Benchmark for LuRu3C (Pm-3m)

Lattice constant a. In the lab it is 4.106 Å (powder). Calculations give 4.106 Å with r2SCAN.